crystal	space group	system	expt.	theory	remark	result
hafnium zirconium titanium nitride Hf4ZrTiN2	Cmmm, orthorhombic	superlattice, 1/1 stacking	-	HISS	-	volume 17 Å³ per atom
BaCa2Zn2In2	R-3m	-	-	r2SCAN	-	volume 30 Å³ per atom
zirconium copper arsenide Zr2CuAs2	P6_3/mmc, hexagonal	-	-	PET-MAD-S 1.6 (machine-learned potential)	-	volume 18 Å³ per atom
MoBO4	I-4	-	-	HSE06	-	net magnetic moment 0.2 μB per atom
GaAlIn2Zr2Ta2	P4mm, tetragonal	superlattice, 1/1 stacking	-	rMS-RPBEl	doubtful: it includes the strain energy of another functional's geometry	formation energy -0.2 eV per atom
lanthanum aluminum iron oxide La2AlFeO6	R-3m, rhombohedral	superlattice, 2/2 stacking	-	MACE-MPA-0 (machine-learned potential)	-	shear modulus (Hill average) 99.54 GPa; Young's modulus (Hill average) 250.5 GPa; Poisson's ratio (Hill average) 0.258; longitudinal speed of sound in a polycrystal 6.862 km/s; transverse speed of sound in a polycrystal 3.918 km/s; elastic Debye temperature 571.1 K
Ti4CrWAl4 intermetallic	P4/m, tetragonal	-	-	LDA	doubtful: it includes the strain energy of another functional's geometry	formation energy -0.1 eV per atom
ordered Nb2Se1.5S1.5	P-1, triclinic	superlattice, 2/2 stacking	-	PET-MAD-S 1.6 (machine-learned potential)	-	formation energy -1.2 eV per atom
La4GeSi3	Pmm2	-	-	r2SCAN	-	density of states within about 0.4 eV of the Fermi level 0.768 states/eV per atom
BaTiS3	Pm-3m	-	-	PBEsol	-	formation energy -1.7 eV per atom
MoPt2 intermetallic	I4/mmm, tetragonal	-	MoPt2 (Immm): volume 15.06 Å³/atom (diffraction)	HSE03	-	volume 15 Å³ per atom
TiNb2Cd intermetallic	P4_2/mmc, tetragonal	-	-	r2SCAN	-	formation energy 0.1 eV per atom